Compound & Space group & System & Method & Remark & Result & experiment \\
\hline
Al1 Cu2 O4 Sc1 & #164 & neutral Va_O center (next to 3 Al and 1 Cu), 32 atoms per supercell & PBE+U+D3(BJ)-ATM & - & calculated maximum bandgap in the neighbourhood of the Fermi energy 1.949 eV; calculated energy separation between the highest filled and lowest empty states 1.949 eV & - \\
InAlAs2 & Ima2 & neutral Al-on-In antisite (site 1 of 2), 32-atom cell & PBE+D3(BJ) & - & calculated maximum bandgap in the neighbourhood of the Fermi energy 0.651 eV; calculated energy separation between the highest filled and lowest empty states 0.651 eV & - \\
Cd3S2Se & P3m1 & - & PBE0@PBE & - & calculated maximum bandgap in the neighbourhood of the Fermi energy 2.375 eV; calculated energy separation between the highest filled and lowest empty states 2.375 eV & - \\
Al1 In1 N2 & #160 & - & HSE06@PBE & - & calculated maximum bandgap in the neighbourhood of the Fermi energy 1.920 eV; calculated energy separation between the highest filled and lowest empty states 1.920 eV & Al0.5In0.5N (alloy, wurtzite, P63mc): optical gap 2.56 eV (film, sputtered on sapphire, degenerate n-type 10^20-10^21 cm-3, Burstein-Moss shifted) \\
hexagonal GaS & - & Hg_Ga center, 25% Hg doping & PBE0 & doubtful: the moment doesn't fit the electron count, so bands are partly filled on this k-mesh & calculated maximum bandgap in the neighbourhood of the Fermi energy 0.987 eV; calculated energy separation between the highest filled and lowest empty states 0.000 eV; total spin moment per cell 0.870 μ_B; highest spin magnetic moment among all atomic sites 0.471 μ_B & undoped GaS (P63/mmc): band gap 2.5 eV \\
Pb1 Se1 & #139 & Au_Pb center, biaxial ε∥ = +1% on (001), 12.5% Au & PBE & doubtful & calculated maximum bandgap in the neighbourhood of the Fermi energy 0.404 eV; calculated energy separation between the highest filled and lowest empty states 0.000 eV & undoped Pb1 Se1 (rocksalt, Fm-3m): band gap 0.18 eV (82 K, optical absorption) \\
C4 Si3 Ti1 & #156 & - & HSE03 & - & calculated maximum bandgap in the neighbourhood of the Fermi energy 1.644 eV; calculated energy separation between the highest filled and lowest empty states 1.644 eV & - \\
monoclinic NaOH & P21/m & neutral F interstitial, 24-atom cell & PBEsol & - & calculated maximum bandgap in the neighbourhood of the Fermi energy 3.685 eV; calculated energy separation between the highest filled and lowest empty states 0.000 eV & - \\
Ga2 In1 N3 & #156 & - & PBE0 & - & calculated maximum bandgap in the neighbourhood of the Fermi energy 2.459 eV; calculated energy separation between the highest filled and lowest empty states 2.459 eV & - \\
Hf3 N4 O6 Zr3 & #8 & neutral Va_Zr center (site 3 of 3), 32 atoms per supercell & PBE & - & calculated maximum bandgap in the neighbourhood of the Fermi energy 1.967 eV; calculated energy separation between the highest filled and lowest empty states 0.105 eV & - \\
Ge1 O6 Si2 & #5 & neutral Va_Si center, 36 atoms per supercell & HSE06@PBE & - & calculated maximum bandgap in the neighbourhood of the Fermi energy 2.869 eV; calculated energy separation between the highest filled and lowest empty states 1.579 eV; total spin moment per cell 4 μ_B; highest spin magnetic moment among all atomic sites 0.589 μ_B & - \\
Hf3 N8 Si3 & #146 & - & HSE06@PBE & - & calculated maximum bandgap in the neighbourhood of the Fermi energy 4.100 eV; calculated energy separation between the highest filled and lowest empty states 4.100 eV & - \\